DFT results

## NiFeS4 (space group P21/c, no. 14)
r2SCAN results
average volume per atom: 14.2 Å³ per atom

## WCuGe24Si32P6 (space group P1, no. 1)
r2SCAN results
average volume per atom: 20.9 Å³ per atom

## ScPd15Cu4 (space group P4/mmm, no. 123)
revTPSS results
average volume per atom: 14.1 Å³ per atom

## chalcopyrite-type LiPN2
r2SCAN results
average volume per atom: 9.3 Å³ per atom
lab value: volume 9.31 Å³/atom (diffraction)

## CaMgTi2O6 (space group P42/nmc, no. 137)
r2SCAN results
average volume per atom: 10.5 Å³ per atom

## Y2Ti3O9 (space group Pnma, no. 62)
r2SCAN results
average volume per atom: 11.7 Å³ per atom

## Ba4Zn3Al (space group Pmm2)
r2SCAN results
average volume per atom: 35.3 Å³ per atom

## NbGe (space group Cmcm)
r2SCAN results
average volume per atom: 16.7 Å³ per atom

## monoclinic CoGe (space group C2/m, no. 12)
r2SCAN results
average volume per atom: 13.0 Å³ per atom

## CaNiSi2O6 (space group C2/c)
r2SCAN results
average volume per atom: 10.9 Å³ per atom
lab value: volume 10.88 Å³/atom (diffraction)

## ordered Ge0.5Si0.5S2 (space group P21/c, no. 14)
r2SCAN results
average volume per atom: 26.1 Å³ per atom

## NaSrYWO6 (space group F-43m)
r2SCAN results
average volume per atom: 13.9 Å³ per atom

## Cd2OS (space group I-42d, no. 122)
r²SCAN+rVV10 results
average volume per atom: 20.0 Å³ per atom

## NdZnSbO (space group P4/nmm, no. 129)
HSE06 results
average volume per atom: 20.9 Å³ per atom

## Y5Ir2In4 (space group Pbam, no. 55)
r2SCAN results
average volume per atom: 24.2 Å³ per atom

## Na3BiO4 (space group P2/c, no. 13)
r2SCAN results
average volume per atom: 12.9 Å³ per atom
lab value: volume 13.08 Å³/atom (diffraction)